Computed values

Crystal  Space group  Case  measured  Functional  Remark  Result
ordered Hf0.5Ti0.5O2  No. 7  neutral hafnium monovacancy (V_Hf), supercell size: 24 atoms  Hf0.5Ti0.5O2 (orthorhombic, Pbcn): optical gap = 3.42 eV (film, as deposited, indirect allowed transition, XPS Hf:Ti 0.48:0.52, optical absorption)  HSEsol  -  computed maximum gap around the Fermi energy 1.724 eV; computed occupied-unoccupied gap 1.056 eV; net spin magnetisation per cell 4 μ_B; largest atomic spin magnetic moment 0.678 μ_B
AgPd2AuSn2(10-10) surface  No. 164  t_film = 8.0 Å  -  GGA-PBEsol  doubtful: the cells may differ in a second way, such as a distortion that only some of them made, so their differences needn't come from the stated change  work function Φ 4.61 eV
SnGeTe2  Pm  neutral Te interstitial, 24-atom cell, from the pure elements  -  PET-OMat-S (machine-learned potential)  -  energy of formation 1.93 eV
rutile MoO2(100) surface  No. 136  t_film = 11.5 Å  -  MACE-MPA-0 (machine-learned potential)  -  surface energy σ 1.12 J m-2
zinc blende Si0.5Ge0.5  -  -  -  GGA-PBE  -  volume per atom 21.9 Å^3/atom
NiO  No. 225  aluminum on the nickel site (Al_Ni), 6.25% Al doping  -  GGA-PBEsol  not the ground state; doubtful: the cells may be in different spin or electronic states, so their differences needn't come from the stated change  a-axis length 4.114 Å; volumetric strain based on volume per atom 1.246 %
Ruddlesden-Popper Ba2SnO4(001) surface  -  t_film = 13.3 Å  -  HSE06@PBE  -  EA 1.07 eV
MgZn2O3  No. 156  nitrogen on the oxygen site (N_O) (next to 3 Mg and 1 Zn), 1 of 12 replaced  -  mBJ  -  net spin magnetisation per cell 1 μ_B; largest atomic spin magnetic moment 0.630 μ_B
FeB-type TiSi  Pnma  (010) surface, 5.4 Å film  -  WC  doubtful: it includes the strain energy of another functional's geometry  surface energy σ 2.20 J m-2
InGaSSe  -  isolated sheet  -  GGA-PBEsol  -  IP 5.85 eV
Bi3AsSe6  No. 8  -  -  PBE+D3(BJ)  -  volume per atom 26.9 Å^3/atom
TiNbC2  No. 123  -  -  GGA-PBEsol  -  volume per atom 10.5 Å^3/atom
Pd2InSb  No. 31  -  -  GGA-PBE  doubtful: it includes the strain energy of another functional's geometry  formation enthalpy -0.38 eV/atom
In2AlPAs2  No. 8  neutral phosphorus monovacancy (V_P), 36-atom supercell, elemental reference states  -  MACE-MPA-0 (machine-learned potential)  -  energy of formation 2.33 eV
alpha-Ti(0001) surface  No. 194  t_film = 4.6 Å  Ti (P63/mmc): mean surface energy = 1.7 J/m²  GGA-PBEsol  doubtful: it includes the strain energy of another functional's geometry  surface energy σ 2.14 J m-2
AlB2-type ZrB2(11-20) surface  -  t_film = 7.9 Å  -  GGA-PBEsol  -  average DOS within approximately ±0.2 eV of the Fermi level 0.436 states/eV per atom
W2Ag(11-20) surface  No. 164  t_film = 11.6 Å  -  GGA-PBE  -  average nearest-neighbour interatomic distance 2.664 Å; film thickness measured between the outermost atomic centers 9.758 Å; minimum atomic pair distance r_min 2.661 Å
wurtzite InN  P63mc  (10-10) surface, 12.2 Å film  InN (P63mc): electron affinity = 5.8 eV (approximate)  r²SCAN  -  EA 4.78 eV
CdTe  -  -  bulk modulus = 42.4 GPa (zincblende)  CHGNet 0.3.0+D3(BJ) (machine-learned potential)  -  K0 32 GPa
ε-Ti2N  -  neutral nitrogen monovacancy (V_N), N-rich limit, 24-atom supercell  -  SevenNet-l3i5 (machine-learned potential)  -  energy of formation 4.71 eV
ordered In0.5Ga0.5P  No. 156  iron on the gallium site (Fe_Ga) (site 1 of 3), 1 of 9 replaced  -  GGA-PBE  -  a-axis length 4.047 Å; lattice constant c 19.86 Å; average distance from the dopant site to its 4 nearest neighbors 2.365 Å; volumetric strain based on volume per atom -0.517 %
IrSbTe  No. 29  -  -  PET-OMAD-S+D3(BJ) (machine-learned potential)  -  volume per atom 21.3 Å^3/atom
CoNi3Si4  No. 6  with +2% equibiaxial strain parallel to (100) in the ordered crystal's frame  -  GGA-PBEsol  -  average DOS within approximately ±0.4 eV of the Fermi level 0.302 states/eV per atom
ZrO2  -  (100) film, about 8 Å thick, with Se for the outermost O  -  HSE06@PBE  -  computed E_gap 3.03 eV
ordered Sn0.5Ge0.5N(010) surface  No. 46  t_film = 3.8 Å  -  optB88-vdW  -  EA 4.02 eV
Na4Br3F  No. 221  -  -  vdW-DF-cx  -  reciprocal of the direction-averaged inverse hole effective mass 1.880 m0; shear modulus (VRH average) 14.30 GPa; Young's modulus (Voigt–Reuss–Hill average) 35.64 GPa; highest Γ-point phonon frequency of the simulation cell 215.9 cm⁻¹; Hill-averaged Poisson ratio 0.246; polycrystalline P-wave velocity 3.780 km/s
chalcopyrite CdSiAs2  I-42d  -  formation enthalpy = -74.5 kJ/mol  WC  -  formation enthalpy -0.10 eV/atom
NbWTe4  No. 8  isolated sheet, 4 ML  -  PBE+D3(BJ)  -  work function Φ 4.91 eV
Fe  No. 225  -  Fe (Im-3m): volume = 11.76 Å³/atom (298 K, diffraction)  GGA-PBE  doubtful  volume per atom 10.4 Å^3/atom
Zn3GaAlO6  No. 160  magnesium on the gallium site (Mg_Ga), 1 of 4 replaced  -  GGA-PBEsol  -  computed maximum gap around the Fermi energy 1.532 eV; computed occupied-unoccupied gap 0.000 eV
YSc(11-20) surface  No. 187  t_film = 10.3 Å  -  GGA-PBEsol  -  work function Φ 3.05 eV
monoclinic AlNbO4(100) surface  -  t_film = 17.4 Å  -  GGA-PBE  -  IP 7.80 eV